crystal  symmetry  case  method  remark  result  experiment
LaOs$_{4}$B$_{4}$  P4$_{2}$/n, No. 86  r2SCAN-relaxed structure  r2SCAN + Boltzmann transport with a constant mean free path  this method missed its lab check  ordinary low-field Hall coefficient R$_{H}$ for B ∥ a at 295 K (negative for electrons) 4.05 ×10⁻¹⁰ m³/C; low-field ordinary Hall coeff. (295 K, B ∥ c, n-type negative) 2.31 ×10⁻¹⁰ m³/C; orientationally averaged weak-field ordinary Hall coefficient at 295 K 3.47 ×10⁻¹⁰ m³/C  -
ligand-exchange pathway from CuCl + AlH(CH$_{3}$)$_{2}$ to CuH + Al(CH$_{3}$)$_{2}$Cl in the gas phase  -  -  ωB97X-D3(BJ)  -  singlet TS entropy with respect to the isolated reactants (step 1 of 2, 298 K, 1 bar) -168.0 J/(mol K); ΔE$_{ZPE}$ (separated reactants → transition state of singlet step 1 of 2) 4.3 kJ mol⁻¹  -
cuprite (cuprous oxide)  -  Ni-for-Cu substitution  HSE06 hybrid DFT  -  distance between Ni and its nearest neighbor O in the +1 charge state 1.82 angstrom; off-center distance of the Ni dopant, charge state +1 0.00 angstrom; distance between Ni and its nearest neighbor O in the 0 charge state 1.87 angstrom; off-center distance of the Ni dopant, charge state 0 0.00 angstrom; distance between Ni and its nearest neighbor O in the -1 charge state 1.83 angstrom; off-center distance of the Ni dopant, charge state -1 0.00 angstrom  -
dissociation of SiCl$_{2}$Br$_{2}$⁻ into SiClBr$_{2}$⁻ and Cl in the gas phase  -  -  ωB97M-V//ωB97X-D3(BJ)  not checked against measurements  dissociation energy at 0 K 2.53 eV  -
gaseous SnHEt⁻  -  doublet, anion of: ethylhydridotin  ωB97X-D3(BJ)  -  zero-point energy 1.869 eV  -
tantalum  Im-3m, No. 229  unsupported (100) film with a thickness of 0.66 nm, made, 4 monolayers, 300 K, transport along [001]  PBEsol + non-self-consistent spin-orbit coupling on rescaled r2SCAN geometries  not checked against measurements  width-normalized ballistic conductance at ΔE$_{F}$ = -0.2 eV 9.07 G₀/nm; width-normalized ballistic conductance at ΔE$_{F}$ = -0.1 eV 8.49 G₀/nm; width-normalized ballistic conductance at ΔE$_{F}$ = +0.1 eV 7.98 G₀/nm; width-normalized ballistic conductance at ΔE$_{F}$ = +0.2 eV 8.09 G₀/nm  -
nitrogen substituting for oxygen in amorphous InGaZnO$_{4}$  -  on O site, pre-defect bond distances to Ga/In/In = 1.82/2.10/2.11 Å  HSE06 hybrid DFT  a learned potential made the glass; not checked against measurements, and a related check on crystals missed; one site in one model  ΔE$_{rxn}$ of O vacancy filling (½N$_{2}$ reference, charge 0 → -1, E$_{F}$ = E$_{C}$, negative when favored) 0.81 eV; ΔE$_{rxn}$ of O vacancy filling (½N$_{2}$ reference, charge +2 → -1, E$_{F}$ = E$_{C}$, negative when favored) 0.54 eV  -
NbIrSi  Pnma, No. 62  lattice parameters b < a < c  r2SCAN meta-GGA  -  lattice parameter along the a axis 6.436 angstrom; unit-cell parameter b 3.789 angstrom; lattice constant c 7.283 angstrom  a = 6.413, b = 3.795, c = 7.277 Å (diffraction, on the paper's own axes)
Al/Sc-terminated Al₃Sc(111) with adsorbed AlCl₃  -  -  r2SCAN+rVV10//rev-vdW-DF2  the same calculation in rev-vdW-DF2 missed its lab check  E$_{ad}$ (negative = bound) -1.85 eV; reaction energy of formation from solid aluminum, gaseous HCl and gaseous H$_{2}$ -4.97 eV  -
titanium disilicide  Fddd, No. 70  0.2 at.% Ti-rich, lattice parameters ordered a < b < c  RPBE + transition-state theory with r2SCAN vibrations  the same calculation in r2SCAN missed its lab check on diffusion in compounds; leaves out a mechanism that could be faster; a lower path may exist  Arrhenius activation energy of the c-axis mass-transport diffusion coefficient of Si (not the tracer coefficient) at 300 °C 2.23 eV; log10 of the mass-transport (non-tracer) diffusion coefficient of Si along the c axis in cm²/s at 100 °C -31.7; log10 of the mass-transport (non-tracer) diffusion coefficient of Si along the c axis in cm²/s at 300 °C -21.2; log10 of the mass-transport (non-tracer) diffusion coefficient of Si along the c axis in cm²/s at 400 °C -18.3  -
gas-phase dissociative ionization e⁻ + Al(tBu)2 → Al(tBu)⁺ + tBu + 2 e⁻  -  -  ωB97M-V//ωB97X-D3(BJ)  not checked against measurements  minimum energy thermochemically required for the reaction at 0 K 8.14 eV  -
oxygen interstitial defect in amorphous In-Ga-Zn oxide of metal composition In:Ga:Zn = 1:3:2  -  at a site where it rests at charge 0 as a peroxide ion, with O bonded to Ga at 1.87 Å, Zn at 2.07 Å, and O bonded to In at 2.19 Å, In at 2.25 Å, Fermi level at the conduction band minimum, against ½O2  HSE06 (relaxed in HSE06)  a learned potential made the glass; not checked against measurements, and a related check on crystals missed; one site in one model  charged-state formation energy (q = 0) 1.02 eV; charged-state formation energy (q = -1) 0.18 eV; charged-state formation energy (q = -2) -1.61 eV  -